DFT results

rock-salt InN (Fm$\bar{3}$m), lattice fixed to that of HfN by PBE → Voigt–Reuss–Hill shear modulus 132.9 GPa, aggregate Young's modulus Y (VRH) 341.4 GPa, c$_{11}$ 442.5 GPa, c$_{12}$ 175.7 GPa, c$_{44}$ 132.5 GPa
Eu2Pd5AlSi4 (Pmmm) by PBE+U → a-axis lattice constant 4.153 Å, cell parameter along the b axis 5.274 Å, c-axis length 9.705 Å
CoNiSi$_4$ (I4$_1$/amd), +0.8% uniaxial deformation along [110] by PBE → mean density of states in a window of roughly ±0.4 eV centred on E$_F$ 0.203 states/eV per atom, strain energy 0.548 meV atom⁻¹, uniaxial stress (tension positive) 1.748 GPa
cubic RbZnF$_3$, under +1.5% shear between [110] and [001] by PBEsol (remark: without LO-TO splitting) → highest-frequency Γ mode without LO–TO splitting 381 cm^-1
BaLaAg$_{10}$ (Pmmm) by PET-MAD-S 1.6 (machine-learned potential) → ΔH$_f$ -0.09 eV per atom
CuCrS$_2$ (R3m), +3% biaxial strain in (0001), no Poisson relaxation by LAK → net magnetic moment μ 0.75 μB/atom
monoclinic HfO$_2$ by LDA → mean atomic volume 11.0 A^3/atom; vs measured: volume = 11.53 Å³/atom (diffraction)
Ge$_5$Si (P3m1), under 1 GPa pressure by Tersoff (force field) → lowest zone-centre optic mode frequency (negative when imaginary) 94.09 cm^-1
CdHgSSe (P3m1), +2% biaxial strain in the (0001) plane, other dimensions held by MACE-MPA-0 (machine-learned potential) (remark: without LO-TO splitting) → highest-frequency Γ mode without LO–TO splitting 212 cm^-1
Ir2Ag2AlAs (P4mm) by PBEsol (remark: doubtful) → mean density of states in a window of roughly ±0.2 eV centred on E$_F$ 0.196 states/eV per atom
NbWS$_4$ (Cm) by PBE+D3(BJ) → mean atomic volume 17.8 A^3/atom
SnSTe (R3m), lattice fixed to that of MoSTe by PBE+D3(BJ) → average nearest-neighbor distance ⟨d$_{NN}$⟩ 2.701 Å, avg. NN distance at the Sn site (6 neighbors) 2.827 Å